Computed values

According to r2SCAN, Ca3GeO4Cl2 (Pnma) (remark: without LO-TO splitting) has a highest Γ-point phonon frequency of 781 cm-1.
According to r2SCAN, Sr4Al6WO16 (I-43m) (remark: has imaginary modes; without LO-TO splitting) has a highest Γ-point phonon frequency of 997 cm-1.
According to r²SCAN+U, CrSnO4 (P21/c) (remark: without LO-TO splitting) has a highest Γ-point phonon frequency of 759 cm-1.
At the r²SCAN+U+rVV10 level, NH4Fe(HCO2)Cl2 (No. 15) (remark: has imaginary modes; without LO-TO splitting) shows a highest Γ-point phonon frequency of 3388 cm-1.
At the r2SCAN level, Cu2ScO4 (C2/c) (remark: without LO-TO splitting) shows a highest Γ-point phonon frequency of 679 cm-1.
According to r²SCAN+rVV10, Sr2SnSe3 (C2/c) (remark: without LO-TO splitting) has a highest Γ-point phonon frequency of 160 cm-1.
At the r2SCAN level, Ca2TiO(PO4)2 (No. 9) (remark: without LO-TO splitting) shows a highest Γ-point phonon frequency of 1148 cm-1.
At the r2SCAN level, CuMnHfSe4 (No. 74) (remark: without LO-TO splitting) shows a highest Γ-point phonon frequency of 235 cm-1.
At the r2SCAN level, KGd2CuS4 (No. 63) (remark: without LO-TO splitting) shows a highest Γ-point phonon frequency of 326 cm-1.
According to r²SCAN+rVV10, VOF3 (Pc) (remark: without LO-TO splitting) has a highest Γ-point phonon frequency of 1012 cm-1.
At the r2SCAN level, monoclinic hafnium dioxide (No. 14) (remark: without LO-TO splitting) shows a highest Γ-point phonon frequency of 770 cm-1. As measured, it has a highest zone-centre phonon of 774 cm⁻¹ (monoclinic, highest Raman-active mode, Raman spectroscopy).
At the r2SCAN level, potassium bismuth double tungstate (No. 15) (remark: without LO-TO splitting) shows a highest Γ-point phonon frequency of 933 cm-1.
According to r²SCAN+U, Mn2ZrSnO6 (No. 146) (remark: without LO-TO splitting) has a highest Γ-point phonon frequency of 722 cm-1.
At the r2SCAN level, Ca2MgSbO6 (No. 14) (remark: without LO-TO splitting) shows a highest Γ-point phonon frequency of 698 cm-1.
At the r²SCAN+U level, FeF3 (Fd-3m) (remark: without LO-TO splitting) shows a highest Γ-point phonon frequency of 600 cm-1.
At the r2SCAN level, GdBiO3 (No. 148) (remark: without LO-TO splitting) shows a highest Γ-point phonon frequency of 567 cm-1.
At the r2SCAN level, CaScGaS4 (Imma) (remark: without LO-TO splitting) shows a highest Γ-point phonon frequency of 377 cm-1.
At the r²SCAN+U level, BiCr3(BO3)4 (No. 155) (remark: without LO-TO splitting) shows a highest Γ-point phonon frequency of 1313 cm-1.
According to r2SCAN, Ag2BiCuF8 (P-1) (remark: has imaginary modes; without LO-TO splitting) has a highest Γ-point phonon frequency of 486 cm-1.
According to r²SCAN+U+rVV10, trivanadium heptaoxide (No. 59) (remark: without LO-TO splitting) has a highest Γ-point phonon frequency of 1040 cm-1.
According to r2SCAN, SrCF (No. 12) (remark: without LO-TO splitting) has a highest Γ-point phonon frequency of 1930 cm-1.
At the r²SCAN+rVV10 level, K2Ba3Cu2Sb2S10 (No. 12) (remark: without LO-TO splitting) shows a highest Γ-point phonon frequency of 414 cm-1.
At the r²SCAN+rVV10 level, CaIn2Te4 (No. 97) (remark: without LO-TO splitting) shows a highest Γ-point phonon frequency of 199 cm-1.
According to r2SCAN, layered antiperovskite Li7O2Br3 (remark: without LO-TO splitting) has a highest Γ-point phonon frequency of 597 cm-1.
According to r²SCAN+rVV10, caesium bismuth bromide (No. 164) (remark: without LO-TO splitting) has a highest Γ-point phonon frequency of 195 cm-1. Measurements on it find a highest zone-centre phonon of 190 cm⁻¹ (vacancy-ordered layered perovskite, 300 K, Raman spectroscopy).
At the r2SCAN level, Mg2PdO4 (No. 74) (remark: without LO-TO splitting) shows a highest Γ-point phonon frequency of 652 cm-1.
According to r²SCAN+U, InWO2 (No. 12) (remark: without LO-TO splitting) has a highest Γ-point phonon frequency of 474 cm-1.
According to r2SCAN, Na5Eu4Si4O16F (No. 82) (remark: without LO-TO splitting) has a highest Γ-point phonon frequency of 959 cm-1.
According to r²SCAN+rVV10, Mg3BiSb (No. 2) (remark: without LO-TO splitting) has a highest Γ-point phonon frequency of 284 cm-1.
At the r2SCAN level, CaPdF5 (No. 15) (remark: without LO-TO splitting) shows a highest Γ-point phonon frequency of 597 cm-1.
At the r2SCAN level, Gd3Sb5O12 (No. 217) (remark: without LO-TO splitting) shows a highest Γ-point phonon frequency of 680 cm-1.
According to r2SCAN, ZnAlPSe (R3m) (remark: without LO-TO splitting) has a highest Γ-point phonon frequency of 436 cm-1.